Computed values

low quartz (O$_2$Si) by MACE-MPA-0 (machine-learned potential) → volume per atom 13 Å³ per atom [experimental value: volume 12.54 Å³/atom (diffraction)]
MoS$_4$Sn (space group Imma) by MACE-MPA-0 (machine-learned potential) → enthalpy of formation -0.4 eV per atom
Mo4Se5Te3 (space group P3m1) by PET-MAD-S 1.6+D3(BJ) (machine-learned potential) (remark: without LO-TO splitting) → top zone-centre optical mode 344 cm-1
GeHgNa$_2$O$_4$ (space group Pmm2), under an applied pressure of 1.5 GPa by DFT (PBEsol) → volume per atom 12 Å³ per atom
TaNbMo2Se8, sheet by DFT (PBEsol) → density of electronic states g(E) within roughly 0.2 eV on either side of the Fermi level 0.606 states/eV per atom
B-alpha CsI$_3$Sn, -1.2% [111] uniaxial strain by r2SCAN meta-GGA → energy relative to the unstrained structure 0.309 meV/atom, uniaxial tensile stress (negative in compression) -0.168 GPa
GaN$_2$Y (space group R-3m) by DFT (PBEsol) → softest optical mode frequency at q = 0 (negative if unstable) 91.58 cm-1
Al$_3$As$_2$Sb (space group Pm) by r2SCAN meta-GGA → directionally averaged hole effective mass (harmonic mean) 0.262 m₀
GeSi5N8 (space group Pm) by GFN1-xTB (tight binding) → directionally averaged hole effective mass (harmonic mean) 1.834 m₀
HgMg$_2$STe$_3$Zn (space group Pmm2), +1% equibiaxial strain in (001) by HSE06@PBE → theoretical min. direct gap 1.423 eV
ordered SnS$_{0.6}$Se$_{1.4}$ (space group Cm), +2.25% [010]/[100] shear strain by HSE06@PBE → theoretical min. direct gap 1.271 eV
Sn2GeSe6 (space group C2/m), -1.2% biaxial strain in the (001) plane by PBE+D3(BJ) → cell length a 13.50 angstrom, lattice parameter b 3.722 angstrom, c-axis lattice parameter 8.955 angstrom, theoretical density 5.966 g/cc, nearest-neighbor distance averaged over all atoms 2.645 angstrom, shortest Ge–X distance (X in the first shell) 2.598 angstrom
GeO$_6$Ti$_2$ (space group C222), fixed GeHf$_2$O$_6$ cell by vdW-DF-C09 (remark: doubtful) → directionally averaged hole effective mass (harmonic mean) 2.342 m₀
ordered Sn$_{0.5}$Ge$_{0.5}$Se (space group R-3m), -1.2% equibiaxial strain in (0001) by DFT (PBE) → volume per atom 25 Å³ per atom
MgMnTe$_2$ (space group P-4m2) by revPBE (remark: not the ground state) → magnetization M 1.2 μ_B/atom
Al$_2$Cu (space group P-3m1), -1% equibiaxial strain in (0001) by r2SCAN meta-GGA → softest optical mode frequency at q = 0 (negative if unstable) 162.4 cm-1